Calculated properties

compound; space group; system; experiment; theory; remark; result
RbFeSiO4; Cm, No. 8; -; -; r2SCAN+U; -; density 3.25 g/cm³
Co3IrS8; R-3, No. 148; pair: Co Ir; -; PET-OMATPES, in a cluster expansion on structures that the potential relaxed and DFT didn't; -; "disordering temperature by a learned potential's cluster expansion 195 K; temperature of full disorder by a learned potential's cluster expansion 199 K; share of antisites at 1000 K by a learned potential's cluster expansion 75 %; ordering energy by a learned potential's cluster expansion 6 meV per atom"
RbCu2Cl3; Cmc21, No. 36; -; -; hybrid DFT (HSE06); -; "calculated least direct gap 2.84 eV; density 3.40 g/cm³"
BiMnO2Br; P4mm, No. 99; -; -; r2SCAN+rVV10; -; net magnetic moment 0.0 μB/atom
ilmenite MgTiO3 (20-25) surface; -; -; -; DFT (r2SCAN); -; surface energy 1.3 J/m2
Ag2HgSI2; C2221, No. 20; -; Ag2HgSI2 (Cmc21): volume 30.60 Å³/atom (diffraction); DFT (r2SCAN); -; volume 31 Å³/atom
Fe2VO4; Fd-3m, No. 227; -; saturation moment per atom 0.103 μB (spinel); DFT (r2SCAN); -; net magnetic moment 1.0 μB/atom
InOs2O6; P42/mnm, No. 136; -; -; DFT (r2SCAN); -; "spin polarisation of a current along its best direction 0.0 %; largest altermagnetic splitting 0.00 eV; mean altermagnetic splitting 0.000 eV; lead of the best altermagnetic order over the best other -29.3 meV per magnetic atom"
YFeAsN; Cmcm, No. 63; -; -; DFT (r2SCAN); -; "largest atomic moment 2.71 μB; magnetisation 0.00 T; size of the spin polarisation at Fermi level 0.0 %; lead of parallel spins over the best other order -273 meV per magnetic atom"
Mg2SiS4; Pna21; no spin; -; r2SCANh; -; formation energy -1.3 eV/atom
PdP2; C2/c; -; band gap 0.65 eV; hybrid DFT (HSE06); -; calculated band gap 1.0 eV
PdGa2S4; C2/m, No. 12; -; -; r2SCAN+rVV10; -; net magnetic moment 0.0 μB/atom
La2Cu17; R-3m, No. 166; -; -; DFT (r2SCAN); -; calculated band gap 0.0 eV
GdNi5H3; P31m; -; -; DFT (r2SCAN); -; "density 8.34 g/cm³; energy above competing phases 105 meV/atom; cohesive energy 4.00 eV/atom; states at Fermi level 0.55 per eV per atom"
CsNbI3; P63/mmc, No. 194; -; -; r2SCAN+rVV10; -; volume 38 Å³/atom
K2Pt; Fm-3m; -; -; DFT (r2SCAN); -; volume 36 Å³/atom
Li2SrCaH6; R32; -; -; r2SCAN+rVV10; -; calculated band gap 2.6 eV
Cs4PtO4; C2/m, No. 12; -; -; r2SCAN+rVV10; -; volume 24 Å³/atom
YAcS3; Pnma, No. 62; -; -; hybrid DFT (HSE06); -; calculated least direct gap 1.68 eV
PtTiS2; R-3m; -; -; DFT (r2SCAN); -; formation energy -1.0 eV/atom
Fe3Ir; P4/mmm, No. 123; -; -; DFT (r2SCAN); -; net magnetic moment 2.4 μB/atom
Ra3Ho4O9; R32, No. 155; -; -; DFT (r2SCAN); 4f moments left out; net magnetic moment 0.0 μB/atom
CsCoAlF6; C2/m, No. 12; -; -; r2SCAN+U; -; "largest atomic moment 2.63 μB; magnetisation 0.00 T; lead of parallel spins over the best other order -3 meV per magnetic atom"
Mg4MoO3N2; P63/mmc, No. 194; -; -; DFT (r2SCAN); -; bulk modulus 206 GPa
MgMn2Fe3O8; Cm, No. 8; -; -; r2SCAN+U; -; volume 11 Å³/atom
Rb2AlF5; P4/mmm, No. 123; -; -; hybrid DFT (HSE06); -; calculated band gap 8.4 eV
NaBaTa2O6; P4/mmm, No. 123; -; -; DFT (r2SCAN); -; "shear modulus 112 GPa; Young's modulus 284 GPa"
Ca2Sc3Ge2Si2; P21/c, No. 14; -; -; DFT-PBE; -; "largest atomic moment 0.12 μB; magnetisation 0.03 T; size of the spin polarisation at Fermi level 5 %; lead of parallel spins over the best other order 5 meV per magnetic atom"
BaHgO2; R-3m; -; -; mBJ; -; calculated excess of the least direct gap over the band gap in mBJ 0.28 eV
CoSbO4; P2/c, No. 13; -; -; r2SCAN+U; -; net magnetic moment 0.0 μB/atom
RbYO2; R-3m; -; -; G0W0 with the Bethe-Salpeter equation (from r2SCAN); -; "energy of the lowest direct exciton by G0W0 and the Bethe-Salpeter equation 5.62 eV; calculated binding energy of the exciton that the optical gap counts 0.58 eV"
Tl7Ga2Cl11; P1, No. 1; -; -; DFT-PBE; -; net magnetic moment 0.0 μB/atom